Calculated properties

Q: What does vdW-DF-cx give for an Al atom occupying a Ti lattice site in 1T-Te$_2$Ti (1 in 9) (remark: doubtful: it includes the strain energy of another functional's geometry)?
A: The substitution energy is 1.5 eV.

Task: estimate the OFR2 result for Ga$_2$GeSe (I$\bar{4}$2d) (remark: doubtful: it includes the strain energy of another functional's geometry).
Answer: formation energy -0.3 eV/atom

Task: estimate the hybrid DFT (HSE06) result for Lu$_4$O$_{14}$TiZr$_3$ (R$\bar{3}$m) (remark: doubtful: it includes the strain energy of another functional's geometry).
Answer: energy of mixing from Lu2Ti2O7 and Lu2Zr2O7 in the Fd-3m structure 2.611 meV/atom

Task: estimate the mBEEF result for Sc2NiPtCu2Sn2 (P-4m2).
Answer: volume 16 Å³/atom

Task: estimate the DFT (r2SCAN) result for Ga substituting for Pt in PtCoO2 (R-3m) (1 in 7).
Answer: substitution energy -1.4 eV

Task: estimate the hybrid DFT (HSE06) result for neutral H in an interstitial position in TeTi$_2$ (I4/mmm) (27-atom cell).
Answer: density of states within about 0.4 eV of the Fermi level 0.548 states/eV per atom

Q: What does AM05 give for Mg substituting for Mo in β-MoB2 (R-3m) (1 in 8) (remark: doubtful: it includes the strain energy of another functional's geometry)?
A: The substitution energy is 1.9 eV.

Q: What does hybrid DFT (HSE06) give for an Au atom occupying an Ag lattice site (site 3 of 3) in AgAl (P3m1) (16.7% Au)?
A: The density of states within about 0.4 eV of the Fermi level is 0.246 states/eV per atom.

Task: estimate the hybrid DFT (HSE06) result for a neutral Cu interstitial in LaSe2 (C2/m) (24-atom cell).
Answer: calculated widest gap near the Fermi level 1.137 eV and calculated gap between filled and empty levels 0.000 eV
As measured, LaSe2 (P21/c) has a band gap of 1.06 eV (film, optical transmission).

Task: estimate the hybrid DFT (HSE06) result for a film, in (11$\bar{2}$0) orientation, of Ge$_2$Pt$_2$Zn (about 9 Å thick (on the ordered crystal's own axes)).
Answer: work function 4.5 eV

Task: estimate the DFT (r2SCAN) result for Co substituting for Mo in Mo3Al2C (P4132) (1 in 12).
Answer: lattice constant a 6.817 Å, mean distance from the doped site to its 2 nearest neighbours 1.985 Å and change in volume per atom -1.592 %

Q: What does DFT (r2SCAN) give for MoPd5 (Cmmm)?
A: The lattice constant a is 3.922 Å, the lattice constant b is 11.65 Å, the lattice constant c is 3.911 Å, the density is 11.67 g/cm³, the mean distance to the nearest neighbour is 2.707 Å and the shortest distance between two atoms is 2.697 Å.

Q: What does DFT-LDA give for a film, in (100) orientation, of Br$_5$PRb$_2$ (about 12 Å thick (on the ordered crystal's own axes), with I for the outermost Br)?
A: The calculated smallest direct gap is 1.943 eV.

Task: estimate the r2SCAN+rVV10 result for Hf substituting for Co (site 1 of 2) in C14 TaCo2 (P63/mmc) (1 in 24).
Answer: density of states within about 0.4 eV of the Fermi level 1.203 states/eV per atom, spin polarisation near the Fermi level -17.62 %, net spin moment of the cell 33.68 μB and largest spin moment on one atom 1.714 μB

Q: What does N12-SX give for BaCaPb (P4/nmm)?
A: The calculated band gap is 0.4 eV.

Q: What does HISS give for GeHfIr (P6$_3$mc)?
A: The density of states within about 0.4 eV of the Fermi level is 0.406 states/eV per atom.

Q: What does r2SCAN-L give for Ta substituting for W (site 1 of 2) in W3O8 (P2/c) (1 in 12) (remark: doubtful: it includes the strain energy of another functional's geometry)?
A: The substitution energy is -2.9 eV.

Task: estimate the DFT (PBEsol) result for Sr3IrC3P2N (Pm).
Answer: shear modulus (Hill average) 17.40 GPa, Young's modulus (Hill average) 44.25 GPa, Poisson's ratio (Hill average) 0.272, longitudinal speed of sound in a polycrystal 3.478 km/s, transverse speed of sound in a polycrystal 1.947 km/s and elastic Debye temperature 235.7 K

Task: estimate the hybrid DFT (HSE06) result for the (010) surface plane of wolframite-type MgMoO$_4$ (5.7 Å film).
Answer: electron affinity 3.4 eV

Q: What does DFT (PBEsol) give for the (11$\bar{2}$0) surface plane of LiNbO3-type LiO$_3$Re (5.1 Å film)?
A: The work function is 4.0 eV.

Q: What does MS2 give for a Bi atom occupying a Mg lattice site (site 2 of 3) in Cd$_3$Mg$_3$SSe$_5$ (Cm) (1 in 9)?
A: The net spin moment of the cell is 1 μB and the largest spin moment on one atom is 0.451 μB.

Q: What does hybrid DFT (HSE06) give for a neutral La antisite on the In site in InLaOY$_2$ (P4/mmm) (30-atom cell, from the pure elements) (remark: doubtful: it includes the strain energy of another functional's geometry)?
A: The formation energy is 2.6 eV.

Task: estimate the DFT (r2SCAN) result for NaRhS2 (P-3m1).
Answer: bulk modulus 75 GPa

Task: estimate the PBEsol+DMFT result for a film, in (110) orientation, of RuV (about 8 Å thick, with Cu for the outermost Ru).
Answer: largest lasting moment of a d shell in the paramagnet 2.089 μB and largest instantaneous moment of a d shell 2.697 μB